Simulation summary

Tl2Cu2SiTe4 [Ibam] by r2SCAN+rVV10 => magnetic moment 0.00 μB/atom
Ca2Cu2Te3 [P-1], no spin by r²SCAN => formation energy -1.11 eV/atom
trirutile-type lithium hexafluoromolybdate(IV) by r2SCAN+U+rVV10 => formation energy -2.98 eV/atom
Mg3NbO5 [P1], no spin by r²SCAN => formation energy -2.88 eV/atom
ZrSnS3 [Pnma] by r2SCAN+rVV10 => shear modulus 21 GPa, Young's modulus 51 GPa
potassium tetrafluorochlorate (KClF4) [I4/mcm] by HSE => theoretical least direct gap 5.56 eV
HfCrAs [P-62m], (20-21)-oriented surface by r²SCAN => surface energy 1.63 J/m2
ZrVGe2 [Cmmm] by r²SCAN => volume 16.7 Å³/atom
NiSc2SbO6 [I212121] by r2SCAN+U+rVV10 => magnetic moment 0.00 μB/atom
Ag4TeO5 [P-1] by r²SCAN => theoretical band gap 0.12 eV
NbReCo [Imma] by r²SCAN => volume 14.7 Å³/atom
AcCoO3 [Pm-3m] by r2SCAN+U => shear modulus 98 GPa, Young's modulus 249 GPa
Bi2CuInO6 [P1] by r2SCAN+rVV10 => largest atomic moment 0.54 μB, magnetisation 0.00 T, lead of parallel spins over the best other order -117 meV per magnetic atom
Sr2Mn2P2NH [Cmcm] by r²SCAN => volume 18.4 Å³/atom
Nb2MoZn6 [P-3m1] by r²SCAN => formation energy -0.17 eV/atom
RuIrO3 [Pm] by r²SCAN => formation energy -0.93 eV/atom
Sr2Ta4H13 [F-43m] by r²SCAN => bulk modulus 114 GPa
Cr3TaS8 [P-6m2] by r²SCAN => formation energy -0.79 eV/atom
LuNiO3 [P21/c] by r2SCAN+U => shear modulus 92 GPa, Young's modulus 239 GPa
Re5Tc4Ge [Amm2] by r²SCAN => density 16.07 g/cm³, cohesive energy 6.68 eV/atom, states at Fermi level 0.60 per eV per atom
SrSiF6·2H2O [C2/m] by r²SCAN => magnetic moment 0.00 μB/atom
YBiCo2Se5 [P21/m] by r2SCAN+rVV10 => volume 24.9 Å³/atom
AIS (AgInS2) [R-3m] by r²SCAN => volume 20.0 Å³/atom [observed: volume 19.76 Å³/atom (diffraction)]
potassium metasilicate (K2SiO3) [Cmcm] by HSE => theoretical band gap 5.57 eV
Mg4BAsSe4 [P63mc] by r2SCAN+rVV10 => theoretical least direct gap 0.53 eV
ZrTi2Nb [P-3m1] by r²SCAN => density 6.06 g/cm³, energy above competing phases 36 meV/atom, cohesive energy 5.34 eV/atom, states at Fermi level 0.98 per eV per atom
Nb3CrGaN [P213] by r²SCAN => density 7.96 g/cm³, energy above competing phases 65 meV/atom, cohesive energy 5.68 eV/atom, states at Fermi level 0.32 per eV per atom
chromium(II,III) oxide (Cr3O4) [I41/amd] by r2SCAN+U => bulk modulus 171 GPa
MoCu3 [Pbcm] by r²SCAN => volume 12.6 Å³/atom
GeS4 [P21] by r2SCAN+rVV10 => volume 26.6 Å³/atom
Ba3SrCu2Se4 [P3] by r²SCAN => volume 30.4 Å³/atom
SnP2S7 [P2/c] by r2SCAN+rVV10 => formation energy -0.27 eV/atom